DFT results

Task: estimate the r2SCAN result for TiSiC2 (space group R3m) (+1.5% biaxial strain parallel to (0001), zero out-of-plane strain).
Answer: strain energy E_s 6.502 meV per atom and average in-plane stress (tensile positive) 6.556 GPa

Q: What does PBEsol give for CaAlSiH (space group P3m1) (-1% (0001) biaxial strain) (remark: doubtful: the gap is so narrow that the bands may be inverted)?
A: The electron effective mass m* is 0.27 m_0.

Q: What does r2SCAN give for rutile-type iridium oxide (-1.5% (100) biaxial strain)?
A: The density of states within about 0.2 eV of the Fermi energy is 0.473 states/eV per atom, the direction-averaged Drude plasma frequency is 3.947 eV, the ρ_0λ averaged over transport directions is 11.84 10⁻¹⁶ Ω m², the strain energy E_s is 5.286 meV per atom and the average in-plane stress (tensile positive) is -5.324 GPa.

Experiment gives unstrained AgInO2 (R-3m) a volume of 14.63 Å³/atom (diffraction).
Task: estimate the PBEsol result for delafossite silver indium oxide (-0.5% (0001) biaxial strain).
Answer: average volume per atom 14.5 A^3/atom